We ran PET-OMat-S (machine-learned potential) on Zn5Hg3S8 (space group #156) and found that its V/N is 22.6 Å^3/atom.

We ran DFT (PBEsol) on Nb5Mo (space group #65) and found that its lowest Γ-point phonon frequency excluding acoustic modes (imaginary reported as negative) is 120.4 cm-1.

We ran PBEsol+DMFT on LaNi2P2 (space group #139) and found that its maximum long-time d-shell magnetic moment in the paramagnetic phase is 0.035 μ_B, its maximum short-time (τ = 0) d-shell moment is 0.983 μ_B and its effective mass enhancement is 1.177.

We ran DFT (PBEsol) on ScIn2N3 (space group #164) (ε_biax = -1.5% in the (0001) plane) and found that its energy relative to the unstrained structure is 7.676 meV/atom and its ⟨σ_∥⟩ (tension positive) is -6.696 GPa.

We ran PET-OMat-S (machine-learned potential) on Cu4MnSe4 (space group #121) and found that its bulk modulus is 62 GPa.

When In6P5Sb (space group P3m1) is calculated with PET-OMat-S (machine-learned potential) (remark: without LO-TO splitting), the highest phonon wavenumber at q = 0 (without LO–TO splitting) is 312 cm-1.

We ran GW (G₀W₀@r2SCAN) on Na3PSe4 (space group #31) and found that its calculated E_g (direct) is 3.846 eV.

When Ta2SiC (space group #194) is calculated with MACE-MPA-0 (machine-learned potential), the bulk modulus is 239 GPa.

When Ca2Pt5AuAl4 (space group #65) is calculated with HSE06 hybrid DFT, the highest Gamma-point phonon wavenumber of the calculated cell is 426.7 cm-1.

We ran r2SCAN50 on SrTa2S5O (space group #8) (uniaxial strain ∥ [001]: +2%, transverse dimensions constant) and found that its calculated E_g is 4.48 eV.

We ran HSE06+D3 on BiSeBr (space group #11) and found that its lowest Γ-point phonon frequency excluding acoustic modes (imaginary reported as negative) is 31.16 cm-1.

When InGa5Bi6 (space group #156) (ε_biax = -1% in the (0001) plane) is calculated with r2SCAN meta-GGA (remark: doubtful: differences from other cells or methods may come from unequal k-meshes, smearings or other settings; without LO-TO splitting), the highest phonon wavenumber at q = 0 (without LO–TO splitting) is 187 cm-1.

We ran PET-OMat-S (machine-learned potential) on Sn2Pb5Si (space group #156) and found that its bulk modulus is 31 GPa.

When Ag2Al2STeSe2 (space group #5) (ε_biax = -0.5% in the (001) plane) is calculated with DFT (PBEsol) (remark: doubtful), the ε(0) is 9.8.

When Au2S (Pn-3m) is measured, the volume is 21.09 Å³/atom (diffraction). We ran DFT (PBEsol) on Au2S (space group #224) and found that its V/N is 24.0 Å^3/atom.

We ran MS0 on AgMn2InTe4 (space group #121) (ε_biax = -0.75% in the (001) plane) and found that its net magnetization is 0.00 Bohr magnetons per atom.

We ran DFT (PBEsol) on BAl2PAs2 (space group #71) and found that its lowest Γ-point phonon frequency excluding acoustic modes (imaginary reported as negative) is -472.8 cm-1.

We ran DFT (PBEsol) on NbNi2In (space group #225) and found that its formation energy is -0.21 eV per atom.

When Hf2NbSe2Te4 (space group #156) (uniaxially strained by +0.5% along [11-20]) is calculated with rVV10, the V/N is 28.3 Å^3/atom.

When MgHg2S3 (space group #8) is calculated with WC, the V/N is 24.7 Å^3/atom.

We ran HSE03 on MgCd2InPd6Si2 (space group #160) and found that its D(E) averaged from about 0.4 eV below to about 0.4 eV above E_F is 0.305 states/eV per atom.

When Hf3WSe5Te3 (space group P3m1) is calculated with r2SCAN+rVV10, the density ρ is 8.021 g/cm3, the mean nearest-neighbor separation is 2.704 angstrom, the a-axis length is 3.730 angstrom, the lattice parameter c is 25.72 angstrom and the ⟨d⟩ from the W site to its 6 NNs is 2.678 angstrom.

When MgCdO2 (space group #59) is calculated with DFT (PBEsol) (remark: without LO-TO splitting), the highest phonon wavenumber at q = 0 (without LO–TO splitting) is 498 cm-1.

When Ir4Ni (space group R-3m) is calculated with HSE06 hybrid DFT, the D(E) averaged from about 0.2 eV below to about 0.2 eV above E_F is 0.729 states/eV per atom.